Formula & Space group & Case & Theory & Mean atomic volume [Å³/atom] & measured \\
\hline
alpha-cristobalite GeO2 & P41212 & +3% biaxial strain in the (110) plane & LDA & 14.3 & unstrained GeO2 (P42/mnm): volume = 9.21 Å³/atom (diffraction) \\
monoclinic Cu2RbCs3P2 & Pm, no. 6 & - & r2SCAN & 32.2 & - \\